In experiments on K1 Na1 Te1 (Pnma), the volume is 33.78 Å³/atom (diffraction). K1 Na1 Te1 (F-43m) was studied in PBE+D3, where its V/N equals 39.5 Å^3/atom. In the lab, Ir1 Nb1 Si1 (Pnma) shows a volume of 14.76 Å³/atom (diffraction). Within DFT-PBEsol, Ir1 Nb1 Si1 (Pnma) is found to have a V/N of 14.6 Å^3/atom. Within DFT-PBEsol, Ba4 Ge3 In2 Mg2 Si1 (Fmm2) is found to have a V/N of 30.1 Å^3/atom. GaAl3Sb2As2 (Pm) was studied in DFT (r2SCAN), where its V/N equals 26.0 Å^3/atom. Ge1 Mg2 O2 Se2 (Cm) was studied in DFT-PBEsol, where its V/N equals 20.0 Å^3/atom. As measured, Ga2Se3 (Cc) has a volume of 24.56 Å³/atom (diffraction). Within PET-MAD-S 1.6+D3(BJ) (machine-learned potential), monoclinic Ga<sub>2</sub>Se<sub>3</sub> is found to have a V/N of 24.6 Å^3/atom. RhPt (R-3m) was studied in DFT-PBEsol, where its V/N equals 14.3 Å^3/atom. Within DFT-PBE, Ba3 Ge1 O5 (I4/mcm) is found to have a V/N of 17.9 Å^3/atom.